At the PBE0 level, rock-salt KBr (space group Fm-3m) shows a static dielectric constant of 5.3. Measurements on it find a static permittivity of 4.78 (NaCl structure).
According to BLYP, cubic SrF2 (space group Fm-3m) has a static dielectric constant of 7.8. When it is measured, the static permittivity is 6.5 (fluorite, 298 K).
According to revPBE+D3, 1:2 ordered perovskite Ba3MgNb2O9 has a static dielectric constant of 43.5. Measurements on it find a static permittivity of 32 (perovskite, ceramic, at about 10 GHz).
At the r2SCAN+D4 level, Li2GeO3 (space group Cmc2_1) shows a static dielectric constant of 6.3. Experimentally, Li2GeO3 (Cmc21) has a static permittivity of 6.36 (powder, Hakki-Coleman microwave resonator).